First-principles data

When monoclinic Br1 H3 Li4 O3 in P21/m is calculated with PBE, the lattice parameter a is 5.458 angstrom, the b lattice parameter is 7.628 angstrom, the lattice parameter c is 6.556 angstrom, the volumetric mass density is 1.935 g/cc, the mean nearest-neighbour (NN) spacing is 1.475 angstrom and the conventional unit cell angle β is 93.93 degrees. Experimentally, Br1 H3 Li4 O3 (phase not stated) has a density of 1.85 g/cm³ (solid close to the peritectic temperature of 289 C). When BaCl2 in Pnma is calculated with PBEsol, the lattice parameter a is 7.761 angstrom, the b lattice parameter is 4.675 angstrom and the lattice parameter c is 9.331 angstrom. In the lab, BaCl2 (Pnma) shows a = 7.878, b = 4.731, c = 9.415 Å (diffraction, on the paper's own axes). When a (111)-oriented surface of cubic Au in Im-3m (16.2 Å thick) is calculated with PBE, the specific surface energy is 0.89 J m-2. As measured, Au (Fm-3m) has a mean surface energy of 1.4 J/m² (solid-vapor). We ran rev-vdW-DF2 on a sheet of trigonal S1 Sn1 Te1 in P3m1 (1 ML) (remark: doubtful) and found that its work function is 5.71 eV. We ran LDA on a sheet of rhombohedral ordered In0.5Ga0.5S in R3m (2-layer-thick film) and found that its computed energy gap is 1.48 eV. When a (101)-oriented surface of tetragonal TlInSe2 (7.8 Å thick) is calculated with PBEsol, the specific surface energy is 0.48 J m-2. When the (100) surface of alpha-cristobalite SiO2 in P41212 (5.0 Å film) is calculated with HSE06, the E_vac − E_CBM is 2.39 eV. Experimentally, SiO2 (phase not stated) has an electron affinity of 0.9 eV. When the (001) surface of In in Im-3m (5.7 Å film) is calculated with PBE, the work function is 4.00 eV. Experiment gives In (I4/mmm) a work function of 4.09 eV (polycrystal, photoelectric effect).